Simulation summary

We ran PW91 on HgTe in Pm3̄m, No. 221 and found that its volume is 27.6 Å3/atom. Experiment gives HgTe (F-43m) a volume of 33.70 Å³/atom (diffraction).
We ran DFT-HSE06 on a sheet of PtSe2 (+1.2% uniaxial strain in its plane, at right angles to a shortest lattice vector) and found that its CBM depth below vacuum is 4.22 eV.
When Pb9Si in R3m is calculated with r2SCAN+rVV10, the calculated E_gap is 0.00 eV.
We ran SevenNet-0 (machine-learned potential) on HfSiO₄ in R3̄m, No. 166 and found that its volume is 9.5 Å3/atom. Measurements on HfSiO4 (I41/amd) find a volume of 10.73 Å³/atom (diffraction).